Calculated properties

formula, space group, functional, remark, result, measured
KTaO3 (110) (Pm-3m) grown on CuInSe2 (110) (I-42d), -, r²SCAN+rVV10 with HSE06 band edges, -, valence band offset E_v(KTaO3) − E_v(CuInSe2) -2.87 eV; conduction band offset E_c(KTaO3) − E_c(CuInSe2) -0.178 eV, -
Au on amorphous ZrO2, -, DFT-r2SCAN, a learned potential made the glass; this method failed a lab check: effective work function on HfO₂, effective metal work function 4.90 eV, -
"junction between ZnxCd1−xSe (x = 0.0625) and ZnxMg1−xSe (x = 0.125), coherently strained to (001)-oriented InP", -, HSE06 with spin–orbit coupling, -, conduction band offset E_c(Zn0.125Mg0.875Se) − E_c(Zn0.0625Cd0.9375Se) 1.13 eV; valence band offset E_v(Zn0.0625Cd0.9375Se) − E_v(Zn0.125Mg0.875Se) 0.814 eV; calculated bandgap of Zn0.0625Cd0.9375Se 1.36 eV; calculated bandgap of Zn0.125Mg0.875Se 3.30 eV, -
Cu (100) (Fm-3m) deposited on CaTiO3 (010) (Pnma), -, r²SCAN+rVV10 with HSE06 band edges, this method failed a lab check: a barrier's change between two metals on one substrate, Schottky barrier Φ_n 0.374 eV; Schottky barrier Φ_p 3.55 eV, -
TiWB3, Cmcm, DFT-r2SCAN, -, average volume per atom 9 Å^3/atom, -
"AgBr (100) (Fm-3m) grown on SrZrO3 (100) (Pm-3m), fit 4", -, r²SCAN+rVV10 with HSE06 band edges, -, valence band offset E_v(AgBr) − E_v(SrZrO3) 1.39 eV; conduction band offset E_c(AgBr) − E_c(SrZrO3) -1.52 eV, -
O3Te, Fd-3m, r²SCAN+rVV10, -, average volume per atom 16 Å^3/atom, O3Te (R-3c): volume 11.27 Å³/atom (diffraction)
"ZnF2 (101) (P4_2/mnm) covered by Fe (110) (Im-3m), fit 3", -, r²SCAN+rVV10, -, shortest interatomic distance across the interface 1.96 Å; interface dipole potential step ΔV -0.456 eV, -
HfN (100)/single-layer BiOCl, -, r²SCAN+rVV10, -, energy per unit area to separate the interface into unrelaxed slabs 1.07 J/m²; out-of-plane spacing between the 2D layer and the electrode 2.70 Å; WF of the contact 2.25 eV; sheet-induced vacuum level shift 1.65 eV, -
BN (0001) (P6_3/mmc) covered by Ta4AlC3 (0001) (P6_3/mmc), -, r²SCAN+rVV10, this method failed a lab check: work of separation, work per unit area to separate the interface into two free surfaces 0.654 J/m², -
"Si (110) (Fd-3m) covered by Si2N2O (110) (Cmc2_1), fit 2", -, r²SCAN+rVV10, -, work per unit area to separate the interface into two free surfaces 1.72 J/m²; shortest interatomic distance across the interface 1.77 Å; interface dipole potential step ΔV -0.181 eV, -
NiAs-type MgS, -, DFT-r2SCAN, -, average volume per atom 18 Å^3/atom, MgS (Fm-3m): volume 17.61 Å³/atom (diffraction)
TaO2 (110) (P4_2/mnm) deposited on ZnS (110) (F-43m), -, r²SCAN+rVV10 with HSE06 band edges, this method failed a lab check: a barrier's change between two metals on one substrate, Schottky barrier Φ_n 0.584 eV; Schottky barrier Φ_p 2.82 eV, -
AuSn (0001) (P6_3/mmc) deposited on SrO (100) (Fm-3m), -, r²SCAN+rVV10 with HSE06 band edges, this method failed a lab check: a barrier's change between two metals on one substrate, Schottky barrier Φ_n 2.50 eV; Schottky barrier Φ_p 2.27 eV, -
Zr5Si3O, P63/mcm, DFT-r2SCAN, -, calculated energy gap 0.0 eV, -
"junction between ZnxMg1−xSe (x = 0.9375) and ZnxCd1−xS (x = 0.75), coherently strained to (001)-oriented GaAs", -, HSE06 with spin–orbit coupling, -, conduction band offset E_c(Zn0.75Cd0.25S) − E_c(Zn0.9375Mg0.0625Se) -0.121 eV; valence band offset E_v(Zn0.9375Mg0.0625Se) − E_v(Zn0.75Cd0.25S) 0.478 eV; calculated bandgap of Zn0.9375Mg0.0625Se 2.37 eV; calculated bandgap of Zn0.75Cd0.25S 2.73 eV, -